First-principles data

- rock-salt ScN [Fm-3m, No. 225]: PET-OMat-S (machine-learned potential) volume per atom 11.5 Å³/atom; vs measured: volume = 11.46 Å³/atom (diffraction)
- CoPdMnNi [R-3m, No. 166], 2 + 2 superlattice: SevenNet-l3i5 (machine-learned potential) volume per atom 11.9 Å³/atom